CdSiSe2 (P-6m2), -3% uniaxial strain parallel to [0001] | LDA | density of states within about 0.2 eV of the Fermi energy: 0.258 states/eV per atom | strain-induced change in total energy: 4.397 meV/atom | uniaxial stress (tension positive): -1.583 GPa
SrFe2P2 (I4/mmm) | PBEsol | density of states within about 0.2 eV of the Fermi energy: 0.474 states/eV per atom | Drude plasma energy ħω_p averaged over directions: 3.337 eV | Drude plasma frequency for light polarized in the basal plane: 3.425 eV | c-axis unscreened plasma energy: 3.155 eV | directionally averaged resistivity–mean free path product: 18.12 10⁻¹⁶ Ω m² | in-plane ρλ product: 17.57 10⁻¹⁶ Ω m²
NbWS4 (P-6m2), +3% biaxial strain in the (0001) plane, other dimensions held | optB86b-vdW | density of states within about 0.2 eV of the Fermi energy: 0.465 states/eV per atom
PdPtSi (F-43m) | PBEsol | density of states within about 0.2 eV of the Fermi energy: 0.458 states/eV per atom | average electron speed at the Fermi level: 6.402 10⁵ m/s
MgPdF4 (Cmmm), +2% biaxial strain in the (010) plane | r2SCAN+rVV10 | density of states within about 0.2 eV of the Fermi energy: 0.892 states/eV per atom
TaNbCo6 (P4/mmm), -1.6% biaxial strain in the (001) plane | PBEsol | density of states within about 0.2 eV of the Fermi energy: 0.959 states/eV per atom | average of the two in-plane principal stresses (tension taken as positive): -7.351 GPa
SnVS4 (P-6m2) | PBE+D3(BJ) | density of states within about 0.2 eV of the Fermi energy: 0.481 states/eV per atom | spin polarization P close to the Fermi level: -52.16 % | largest local spin magnetic moment μ_spin: 0.659 Bohr magnetons
CrNbTa2N4 (P3m1) | PBEsol (remark: doubtful) | density of states within about 0.2 eV of the Fermi energy: 0.546 states/eV per atom
AlTa (Cmmm) | revTPSS | density of states within about 0.2 eV of the Fermi energy: 0.367 states/eV per atom
TaNb3N4 (C2/m), at 2.5 GPa | r2SCAN | density of states within about 0.2 eV of the Fermi energy: 0.362 states/eV per atom
L11 CuNi (R-3m) | LDA (remark: doubtful) | density of states within about 0.2 eV of the Fermi energy: 0.845 states/eV per atom
Ba3PbO (Pm-3m), on the lattice of Sr3PbO | r2SCAN | density of states within about 0.2 eV of the Fermi energy: 0.105 states/eV per atom
SnNiAg2 (P4/nmm), biaxial ε∥ = +3%, (110) plane | PBE | density of states within about 0.2 eV of the Fermi energy: 0.535 states/eV per atom | average of the two in-plane principal stresses (tension taken as positive): 2.894 GPa
YMg2CAs (P4mm), lattice fixed to that of Mg2YCP | r2SCAN | density of states within about 0.2 eV of the Fermi energy: 0.044 states/eV per atom
Zn3MgP2S (P4/mmm) | LDA | density of states within about 0.2 eV of the Fermi energy: 0.336 states/eV per atom
face-centered cubic Ru | PBE | density of states within about 0.2 eV of the Fermi energy: 1.113 states/eV per atom | average electron speed at the Fermi level: 6.628 10⁵ m/s | isotropic shear modulus μ (Hill approximation): 189.0 GPa | VRH-averaged elastic modulus E: 470.8 GPa | C11: 475.0 GPa | C12: 225.1 GPa; vs measured: Ru (P63/mmc): shear modulus = 190.9 GPa (single crystal, 295 K), Young's modulus = 412 GPa (approximate)